Simulation summary

When CaAt2 (space group P-3m1, No. 164) is calculated with DD-RSH-CAM, the calculated band gap is 4.65 eV. We ran mBEEF on VRu3 intermetallic (space group P63/mmc, No. 194) and found that its calculated band gap is 0.00 eV. We ran r²SCAN+rVV10 on Ga7AlS8 (space group P3m1) (+1% uniaxial strain along [11-20], other dimensions held) and found that its calculated band gap is 1.62 eV. We ran r²SCAN+D3(BJ) on chalcopyrite MgSiAs2 and found that its calculated band gap is 1.48 eV. In the lab, it shows an optical gap of 1.83 eV (at an unstated temperature). We ran HISS on Fe3Co4Ga intermetallic (space group P4/mmm, No. 123) and found that its calculated band gap is 0.00 eV. We ran PBEsol on Al5Sb2As3 (space group Cm, No. 8) and found that its calculated band gap is 0.89 eV. When Al5N2AsSb2 (space group R3m, No. 160) is calculated with HSE06 (remark: doubtful: it relaxed to a cell whose proportions differ from the given one's by over 8%), the calculated band gap is 0.00 eV. We ran PBEsol on SnSi3Ge6 (space group Cm) (at 8 GPa) and found that its calculated band gap is 0.15 eV. When the titanium nitride TiN (space group P-62m, No. 189) is calculated with WC, the calculated band gap is 0.00 eV. In the lab, TiN (rock-salt (B1), Fm-3m) shows a band gap of 0 eV (a metal, no gap). We ran r²SCAN on Y3AsTe2 (space group P-3m1, No. 164) ((0001)-plane biaxial strain: -0.75%) and found that its calculated band gap is 0.00 eV. When GaAl2PAs2 (space group P3m1, No. 156) is calculated with mBJ, the calculated band gap is 2.00 eV. When the silver silicide AgSi (space group P21/m, No. 11) (with the lattice vectors of MgSi) is calculated with HSE06, the calculated band gap is 0.00 eV. We ran HSE06 on Hg3SeTe2 (space group I-4m2, No. 119) (uniaxial strain ∥ [100]: -2.25%) and found that its calculated band gap is 0.00 eV. When the barium strontium tin sulfide Ba3SrSn2S8 (space group C2, No. 5) is calculated with PBEsol, the calculated band gap is 2.42 eV. When Cs2CdCl3I (space group I4mm, No. 107) is calculated with r²SCAN+D3(BJ), the calculated band gap is 3.19 eV. We ran HSEsol on rock-salt LaSe (space group Fm-3m) and found that its calculated band gap is 0.00 eV. Experiment gives it a band gap of 0 eV (NaCl type, a metal, no gap). When Ta3Co2In3 intermetallic (space group P-62m, No. 189) is calculated with HSE06, the calculated band gap is 0.00 eV. When the indium gallium aluminum antimonide InGa2Al2Sb5 (space group I-4m2, No. 119) is calculated with M08-SO, the calculated band gap is 2.07 eV. We ran HSE06 on BaAs2Bi (space group C2/m) and found that its calculated band gap is 0.50 eV. We ran HSE06 on the tantalum zirconium carbide Ta3ZrC4 (space group P-6m2, No. 187) and found that its calculated band gap is 0.00 eV. We ran HISS on Lu3O4Br (space group P4/mmm, No. 123) and found that its calculated band gap is 3.06 eV. We ran r²SCAN on Rb2LiBi (space group Cmcm) (+2% biaxial strain in the (001) plane, other dimensions held) and found that its calculated band gap is 0.67 eV. When TlInBi2S4 (space group R-3m) (1 + 1 superlattice) is calculated with AM05, the calculated band gap is 0.00 eV. When the tungsten molybdenum silicide W2MoSi6 (space group C222, No. 21) is calculated with MN12-SX, the calculated band gap is 0.36 eV. When Ga4B2N4AsP (space group Cm, No. 8) is calculated with WC, the calculated band gap is 0.99 eV. When the nickel indium germanide Ni3In2Ge (space group P6/mmm, No. 191) ((11-20)-plane biaxial strain: -1.6%) is calculated with HSE06, the calculated band gap is 0.00 eV. We ran HSE03 on 1T-TiS2 (space group P-3m1, No. 164) and found that its calculated band gap is 0.44 eV. When it is measured, the band gap is 0.3 eV (CdI2 type, single crystal). When HfPt2S2Se4 (space group P3m1, No. 156) is calculated with r²SCAN+D3(BJ), the calculated band gap is 0.49 eV. We ran HISS+SOC on MgV2O6 (space group C2/m) and found that its calculated band gap is 5.14 eV. When the strontium palladium oxide SrPdO3 (space group P63mc, No. 186) is calculated with PBEsol, the calculated band gap is 1.52 eV. When Y2TeSeF2 (space group C2/m, No. 12) (+1% biaxial strain in (010), no Poisson relaxation) is calculated with GLLB-SC, the calculated band gap is 1.97 eV. We ran HSE06+D3(BJ) on Al4S4TeSe (space group Cm, No. 8) ((100)-plane biaxial strain: -3%) and found that its calculated band gap is 1.01 eV.